DFT (r2SCAN) gives paramelaconite (Cu4O3) a computed electronic band gap of 0.0 eV. As measured, Cu4O3 (I41/amd) has a band gap of 1.34 eV (film, UV-visible transmission).

rVV10 gives trigonal CaMgVI6 (P312, #149) ((0001) plane strained biaxially by +1%) a computed electronic band gap of 1.4 eV.

TPSSh predicts that triclinic Mg4Cd2TeSe5 (P1, #1) (uniaxial strain ε = +1% along [001]) has a computed electronic band gap of 2.5 eV.

SOGGA predicts that trigonal PbCr2O6 (P-31m, #162) has a computed electronic band gap of 0.0 eV.

hybrid DFT (HSE06) gives orthorhombic InGaPSb (Pmm2, #25) (keeping the InGaAsSb lattice) a computed electronic band gap of 0.3 eV.

mBJ predicts that tetragonal ZnGeP2 (P-4m2, #115) ((001) plane strained biaxially by +1%) has a computed electronic band gap of 0.9 eV. When unstrained ZnGeP2 (chalcopyrite, I-42d) is measured, the band gap is 2.2 eV (298 K).

HISS gives cubic Hf3Rh (Fm-3m, #225) (keeping the Nb3Rh lattice) a computed electronic band gap of 0.0 eV.

hybrid DFT (HSE06) predicts that Ga3PAsSb (C222) has a computed electronic band gap of 1.0 eV.

HISS predicts that Ti2HgI2Br2 (C2/m) has a computed electronic band gap of 0.4 eV.

LC-ωPBE gives Ga2SnGeSe2 (R3m) a computed electronic band gap of 3.4 eV.

HSE12s+SOC predicts that orthorhombic PtGe (+1.5% biaxial (100) strain at constant perpendicular cell length) has a computed electronic band gap of 0.0 eV. Measurements on unstrained PtGe (B31, Pnma) find a band gap of 0 eV (a metal, no gap).

WC gives tetragonal LiHg2AlSe4 (I-4, #82) a computed electronic band gap of 0.9 eV.

hybrid DFT (HSE06) gives CaZnIn (I4/mmm) a computed electronic band gap of 0.0 eV.

hybrid DFT (HSE06) predicts that rhombohedral La2CCl (R-3m, #166) has a computed electronic band gap of 0.0 eV.

optB88-vdW predicts that monoclinic Sc3Se2O2 (C2/m, #12) has a computed electronic band gap of 0.0 eV.

HSE06+D3(BJ) gives 3R-NbS2 (R3m) (+1.5% shear strain between [11-20] and [1-100]) a computed electronic band gap of 0.0 eV. Experiment gives unstrained NbS2 (phase not stated) a band gap of 0 eV (a metal, no gap).

DFT (r2SCAN) predicts that rhombohedral BaTiO3 ((0001) plane strained biaxially by +2.4%) has a computed electronic band gap of 3.0 eV. Experiment gives unstrained BaTiO3 (P4mm) a band gap of 3.1 eV (powder, diffuse reflectance).

GW (G₀W₀@PBEsol) gives L12 VRh3 (uniaxial strain ε = +2.4% along [001]) a computed electronic band gap of 0.0 eV.

r2SCAN0 gives anti-Ruddlesden–Popper Ca4As2O (I4/mmm) a computed electronic band gap of 2.9 eV.

M08-HX gives orthorhombic GaAl5Sb6 (C222, #21) a computed electronic band gap of 3.4 eV.

WC predicts that palmierite-type Ba3Nb2O8 (R-3m) (-0.8% biaxial strain in the (0001) plane) has a computed electronic band gap of 4.5 eV.

HSEsol gives 15R-ZnS (R3m, #160) (remark: doubtful: a label or description may not fit the structure that was computed) a computed electronic band gap of 3.3 eV. When ZnS (phase not stated) is measured, the band gap is 3.54 eV (298 K).

DFT (PBEsol) gives GaO (Imm2) a computed electronic band gap of 1.5 eV.

HSEsol predicts that PbGeP2 (I-42d) has a computed electronic band gap of 0.2 eV.